Computed values

Crystal & Symmetry & System & Functional & Remark & Result & lab value \\
\hline
Ta2WCo9 & R3m & +0.75% uniaxial strain along [0001] & vdW-DF-cx & - & volume 11.6 Å³/atom & - \\
tetragonal BiOCl & P4/nmm, no. 129 & at 4 GPa & HSE06@PBE & - & theoretical bandgap 3.76 eV & BiOCl (P4/nmm) at ambient pressure: band gap 3.4 eV \\
ZnGeAl & P4mm, no. 99 & - & PET-MAD-S 1.6 (machine-learned potential) & - & E_form 0.22 eV atom⁻¹ & - \\
V3Ni3As2 & C2 & - & GGA-PBE & - & E_form -0.28 eV atom⁻¹ & - \\
stishovite (SiO2) & P4_2/mnm, no. 136 & - & DFT-LDA & - & electron effective mass m* 0.59 m₀ & SiO2 (amorphous): electron mass 0.5 m_e (film, tunnelling effective mass, thermally grown thin oxide, Fowler-Nordheim tunnelling) \\
NaGaSSe & - & isolated sheet & HSEsol & - & theoretical bandgap 0.00 eV & - \\
BiIn2SbTe6 & - & isolated sheet, +2% uniaxial strain along a shortest lattice vector & GGA-PBE & - & strain energy 1.056 meV per atom; uniaxial stress (tension positive) 0.553 N/m & - \\
Na3BrI2 & P-3m1 & - & GGA-PBEsol & - & theoretical lowest direct bandgap 3.343 eV & - \\
Tb2Mn3Ge5 & Ibam, no. 72 & - & GGA-PBE & - & E_form -0.43 eV atom⁻¹ & - \\
YGe2SbTe5 & P3m1, no. 156 & P3m1 order with 40% unlike pairs & rVV10 & - & volume 32.1 Å³/atom & - \\
CoNi4Si10 & R-3m & - & DFT-LDA & - & volume 12.5 Å³/atom & - \\
SnO & Cmc2_1, no. 36 & at 1 GPa & PBE+D3(BJ) & - & longest Sn–neighbour distance in the first coordination sphere 2.417 Å; relative change in volume ΔV/V_0 -3.318 % & - \\
V3CB2 & Amm2, no. 38 & - & PET-OMAD-S (machine-learned potential) & - & softest optical mode frequency at q = 0 (negative if unstable) 172.3 cm^-1 & - \\
ordered Sn0.1Si0.4Ge0.5 & I-4, no. 82 & - & PET-OMAD-S (machine-learned potential) & - & volume 22.4 Å³/atom & - \\
N2PCl & P3m1 & - & DFT-LDA & - & N(E) within ~0.4 eV of E_F 0.355 states/eV per atom & - \\
Co4BiB3O10 & Cm & - & PBE+U & - & largest atomic spin magnetic moment 2.740 μB & - \\
wurtzite CuCl & - & -1.6% uniaxial strain along [1-100] & GFN1-xTB (tight binding) & without LO-TO splitting & highest phonon wavenumber at q = 0 (without LO–TO splitting) 257 cm^-1 & unstrained CuCl (F-43m): highest zone-centre phonon 173 cm⁻¹ (single crystal, 80 K, Raman) \\
Pt3NiAl4 & R3, no. 146 & - & GGA-PBE & doubtful: it includes the strain energy of another functional's geometry & E_form -0.93 eV atom⁻¹ & - \\
W2Mo2Se3Te5 & Pm & -1.5% biaxial strain in the (001) plane & r2SCAN+D3(BJ) & - & unit-cell parameter a 6.049 Å; lattice parameter b 3.369 Å; c 13.94 Å; ρ_calc 8.388 g/cm3; mean distance to the closest neighbouring atom 2.637 Å; smallest first-neighbour distance of molybdenum 2.519 Å & - \\
rock salt SrTe & Fm-3m, no. 225 & - & r²SCAN & - & volume 37.6 Å³/atom & - \\
Al6N5As & R32, no. 155 & - & rVV10 & without LO-TO splitting & highest phonon wavenumber at q = 0 (without LO–TO splitting) 993 cm^-1 & - \\
Cd2AlNbS6 & R3, no. 146 & -0.75% biaxial strain in the (11-20) plane & GGA-PBE & - & (11-20) out-of-plane strain 0.548 % & - \\
CdZnO2 & P3m1 & -2.4% biaxial strain in the (0001) plane & GGA-PBEsol & - & volume 13.5 Å³/atom & - \\
Y3GeF5 & P-62m, no. 189 & - & HSE06@PBE & - & theoretical lowest direct bandgap 1.158 eV & - \\